First-principles data

We ran PBE on Ce2CoZrO6 in No. 225 and found that its theoretical bandgap energy is 0.00 eV.

When AlIn3Sb2Bi2 in No. 42 (uniaxial [010] strain of -1%) is calculated with PBEsol, the theoretical bandgap energy is 0.00 eV.

When ordered Hf0.75Zr0.25O2 in No. 115 (biaxially strained by -1.2% in the (001) plane) is calculated with PBE0@PBE, the theoretical bandgap energy is 7.19 eV.

We ran r2SCAN on Sr2ScNbO6 in No. 87 (uniaxial [100] strain of -1.5%) and found that its theoretical bandgap energy is 3.50 eV.

We ran HSE06@PBE on BaPbSn2O6 in No. 123 (P4/mmm-type order, 33% pairs of dissimilar atoms) and found that its theoretical bandgap energy is 2.40 eV.

When ordered In0.25Ga0.75N in No. 156 (uniaxial [0001] strain of -1.6%) is calculated with HSE06@PBE, the theoretical bandgap energy is 1.56 eV. When In0.25Ga0.75N (alloy, wurtzite, P63mc) is measured, the band gap is 2.71 eV (film, spectroscopic ellipsometry).

We ran PBEsol on wurtzite GaN in No. 186 (biaxially strained by +1.5% in the (11-20) plane) and found that its theoretical bandgap energy is 1.64 eV. Experimentally, unstrained GaN (wurtzite, P63mc) has a band gap of 3.4 eV (at Γ).

We ran PBE on MgZnBi4O12 in No. 6 (under biaxial strain of +1.6% in the (001) plane, other dimensions fixed) (remark: doubtful: the gap is so narrow that the bands may be crossed or inverted) and found that its theoretical bandgap energy is 0.11 eV.

When CsRbMnCl4 in No. 107 (ferromagnetic configuration) is calculated with PBEsol, the theoretical bandgap energy is 1.30 eV.

When rutile-type CoF2 is calculated with HSE03, the theoretical bandgap energy is 4.70 eV.

We ran HSE06@PBE on CuPt-ordered In0.5Al0.5P in No. 160 (pressure: 2 GPa) and found that its theoretical bandgap energy is 2.01 eV. When In0.5Al0.5P (zincblende random alloy, F-43m) is measured, the smallest direct gap is 2.6 eV (film, low-temperature optical absorption).

When SnMoS4 in No. 187 is calculated with GW (G₀W₀@LDA), the theoretical bandgap energy is 0.44 eV.